DFT results

We ran HSE06 on Al4Se3 (No. 58) and found that its calculated band gap E_g is 0.66 eV. We ran HSE06 on Mg3Al4Mo(HPO4)4(PO4)4·8H2O (P1) and found that its calculated band gap E_g is 1.63 eV. When HgCd4Ga2Se8 (No. 119) is calculated with DD-RSH-CAM with spin-orbit coupling, the calculated band gap E_g is 1.79 eV. We ran HSE06 on zinc-blende ZnS (No. 216) and found that its calculated band gap E_g is 3.38 eV. Measurements on it find a band gap of 3.6 eV (sphalerite, at Γ). We ran HSE06 on BaRh2Ge4S6 (No. 61) and found that its calculated band gap E_g is 2.06 eV. We ran DD-r2SCANH with spin-orbit coupling on BaGe(AsO4)2 (C2/m) and found that its calculated band gap E_g is 6.95 eV. We ran r2SCAN+rVV10 on K2HfBr6 (No. 14) and found that its calculated band gap E_g is 3.75 eV. We ran HSE06 on Cu2SnSeS2 (No. 9) and found that its calculated band gap E_g is 0.57 eV. When Ho2SiI2 (No. 166) is calculated with HSE06 (remark: 4f levels left out), the calculated band gap E_g is 0.37 eV. We ran DD-r2SCANH with spin-orbit coupling on Li2ZnSnSe4 (No. 7) and found that its calculated band gap E_g is 3.01 eV. Experiment gives Li2ZnSnSe4 (Pc) a band gap of 2.0 eV (powder, diffuse reflectance). We ran r2SCANh on Zn15RhO16 (No. 8) and found that its calculated band gap E_g is 1.44 eV. When BaLa2BeO5 (P21/c) is calculated with HSE06, the calculated band gap E_g is 5.41 eV.